LiTlTaP3 (Ama2)
functional: PET-MAD-S 1.6 (machine-learned potential)
E_f: -0.19 eV/atom

RuNbS4, free-standing 2D crystal
functional: PBE
density of states N(E) averaged over approximately E_F ± 0.2 eV: 0.323 states/eV per atom

CsMn2P2 (I4/mmm)
functional: PET-OMat-S (machine-learned potential)
cell volume per atom: 21.7 Å3/atom
measured: volume 23.87 Å³/atom (diffraction)

Co2Ir (I4/mmm)
functional: MACE-MPA-0 (machine-learned potential)
remark: not the ground state
lowest ω_opt(Γ) (< 0 if imaginary): 131.8 cm^-1

HfSiO4 (F-43m)
functional: HSE03
theoretical lowest direct band-gap energy E_dir: 6.064 eV

SrBaHf2O6 (P4/mmm), +1.6% biaxial strain in the (110) plane
functional: PBE
relative change in the (110) interplanar spacing: -1.033 %

Cd4HgZnS6 (Cm)
functional: WC
remark: doubtful: it includes the strain energy of another functional's geometry
E_f: -0.57 eV/atom

TaRuO4 (Cmmm), on the lattice of TaNbO4
functional: PBE
density of states N(E) averaged over approximately E_F ± 0.2 eV: 0.587 states/eV per atom